[PBE] NaZnAs (P4/nmm), +0.75% biaxial strain in the (001) plane: volume = 21.1 Å³ per atom
[LDA] monoclinic PdNiSn2 (P2_1/m, #11): volume = 17.2 Å³ per atom
[PET-OMat-S (machine-learned potential)] MgSnO3 (R32), -2.4% uniaxial strain along [11-20]: volume = 11.6 Å³ per atom
[PBE] monoclinic Co2GeSi (P2_1/m, #11): volume = 12.5 Å³ per atom
[GFN1-xTB (tight binding)] trigonal Bi6Te5Se (P3m1, #156), -2% biaxial strain in the (0001) plane: volume = 29.8 Å³ per atom
[r²SCAN] monoclinic AgNbO3 (C2/m, #12): volume = 16.1 Å³ per atom; vs experimental value: AgNbO3 (Pbcm): volume 12.15 Å³/atom (292 K, diffraction)
[PBEsol] tetragonal Au2CdSiS4 (I-42m, #121), at 4 GPa: volume = 20.3 Å³ per atom
[r²SCAN] tetragonal TaMoN (P4/nmm, #129): volume = 12.4 Å³ per atom; vs experimental value: volume 12.34 Å³/atom (diffraction)